Calculations on rhombohedral germanium telluride (-1.2% biaxial strain in the (0001) plane) with DFT (PBE) yield a volume of 28 Å³/atom. In the lab, unstrained GeTe (Fm-3m) shows a volume of 27.27 Å³/atom (diffraction). Calculations on berndtite (tin disulfide) in P-3m1, No. 164 (+0.8% biaxial strain in the (0001) plane) with PBE+D3(BJ) yield a volume of 23 Å³/atom. Calculations on Nb3Sb in Pm-3n with DFT (PBE) yield a volume of 19 Å³/atom. Experiment gives Nb3Sb (Pm-3n) a volume of 18.24 Å³/atom (diffraction). Calculations on ordered Sn0.5Ge0.5O2 in I-4m2, No. 119 (-3% biaxial strain in the (100) plane) with rigid-ion Morse (force field) yield a volume of 11 Å³/atom. With PET-MAD-S 1.6 (machine-learned potential), we obtain for AgAl in P2/m, No. 10 a volume of 16 Å³/atom. Measurements on AgAl (R-3m) find a volume of 17.18 Å³/atom (diffraction). Calculations on TiNbWAl5 in P4/mmm, No. 123 with revTPSS yield a volume of 16 Å³/atom. Calculations on InGaN2 in P-4m2 (+1.2% uniaxial strain along [001]) with GFN1-xTB (tight binding) yield a volume of 15 Å³/atom. Calculations on Mg2Ni3N in R-3m with DFT (PBEsol) yield a volume of 11 Å³/atom. With vdW-DF2, we obtain for breithauptite (nickel antimonide) in P6_3/mmc, No. 194 a volume of 20 Å³/atom. Measurements on it find a volume of 17.22 Å³/atom (diffraction). Calculations on Al2BAs3 in I-4m2, No. 119 (-1.5% biaxial strain in the (110) plane) with PBEsol+D3(BJ) yield a volume of 19 Å³/atom. Calculations on ordered ZnSe0.5Te0.5 in P-4m2, No. 115 (-3.6% biaxial strain in the (001) plane) with Stillinger-Weber (force field) yield a volume of 25 Å³/atom. With RPBE, we obtain for zinc-blende cadmium selenide in F-43m, No. 216 (+0.5% biaxial strain in the (001) plane) a volume of 31 Å³/atom. When unstrained CdSe (P63mc) is measured, the volume is 28.05 Å³/atom (diffraction).